Calculated properties

Compound & Symmetry & Case & Theory & Remark & Volume [Å³ per atom] & experiment \\
\hline
monoclinic silicon & C2/m & - & r2SCAN & - & 21.0 & Si (Fd-3m): volume = 20.02 Å³/atom (300 K, diffraction) \\
monoclinic ordered Y$_2$Hf$_{0.5}$Zr$_{0.5}$Zn$_3$ & C2/m & - & MACE-MPA-0 (machine-learned potential) & - & 21.1 & - \\
hexagonal CsBC & P6$_3$/mmc & - & PBEsol & - & 14.6 & - \\
orthorhombic LiAu & Pmma & - & PBEsol+D3(BJ) & doubtful & 13.5 & - \\
rhombohedral YRbS$_2$ & R$\bar{3}$m & at 0.5 GPa & PBEsol & - & 26.1 & YRbS2 (R-3m) at ambient pressure: volume = 26.95 Å³/atom (302 K, diffraction) \\
BaTeSe2 & P4mm & +2% biaxial strain in the (001) plane & LAK & - & 34.3 & - \\
trigonal Fe$_2$SrF$_6$ & P$\bar{3}$1m & - & r2SCAN+rVV10 & - & 14.4 & - \\
triclinic ordered Hg$_{0.5}$Cd$_{0.5}$Se$_{0.5}$Te$_{0.25}$S$_{0.25}$ & P1 & - & mBEEF & - & 29.9 & - \\
monoclinic copper germanium sulfide & - & +1.6% uniaxial strain along [001] & r2SCAN+D3(BJ) & - & 18.1 & - \\
trigonal GaIn$_2$As$_2$Sb & P$\bar{3}$m1 & - & PET-MAD-S 1.6 (machine-learned potential) & - & 23.2 & - \\
cubic ordered Hf$_{0.75}$Zr$_{0.25}$IrAs & P$\bar{4}$3m & - & HSE06 & - & 18.8 & - \\
KHg2AlS4 & I222 & at 1.5 GPa & PBEsol & - & 23.8 & - \\
HfZrTiS6 & P3m1 & +1.5% uniaxial strain along [11-20] & r2SCAN+D3(BJ) & - & 21.6 & - \\
In2GaAl2Sb5 & R3m & at 1 GPa & r2SCAN+D4+SOC & - & 30.6 & - \\
tetragonal Zn$_2$PdNiAs$_2$ & P$\bar{4}$m2 & -0.75% uniaxial strain along [100] & PET-OMat-S (machine-learned potential) & - & 16.6 & - \\
Na2Li4AcScP4 & C2/m & - & PET-OMat-S (machine-learned potential) & - & 18.6 & - \\